First-principles data

formula & space group & case & experimental value & method & result \\
\hline
Ag2 Au6 Ge1 & No. 65 & (1 1 0) facet, t$_{film}$ = 13.8 Å & - & LDA & electron work function 5.21 eV \\
Ba1 Ge3 Mg4 & No. 123 & neutral V$_{\mathrm{Ge}}$ (8-fold site), cell size N$_{atoms}$ = 32 & - & optB88-vdW & electronic density of states near the Fermi level (within about 0.4 eV) 0.257 states/eV per atom \\
Co5 Ir1 & No. 189 & (10$\bar{1}$0) facet, t$_{film}$ = 15.1 Å & - & PBEsol & electronic density of states near the Fermi level (within about 0.2 eV) 1.153 states/eV per atom; spin polarization near E$_F$ -27.48 %; maximum local spin moment 1.954 μ_B \\
C2 Si3 Ta2 Zr4 & No. 5 & - & - & r2SCAN & bulk modulus K 130 GPa \\
Co1 Li1 O4 P1 & No. 15 & - & Co1 Li1 O4 P1 (olivine, Pnma): ordered moment = 3.35 μB (for Co) & r2SCAN & maximum local spin moment 2.653 μ_B \\
CoPdAu2In & P3m1 & Mg substituting for In, 1 in 6 & - & r2SCAN & ΔE$_{sub}$ -0.35 eV \\
φ-AgIn$_2$ & - & Cd$_{\mathrm{Ag}}$, Cd doping level: 25% & - & PBEsol & electronic density of states near the Fermi level (within about 0.4 eV) 0.369 states/eV per atom \\
Mg7ZnO8 & Pmmm & - & - & LDA & calculated largest spacing between adjacent energy levels near the Fermi level 3.918 eV; calculated HOMO-LUMO energy gap ΔE$_{HL}$ 3.918 eV \\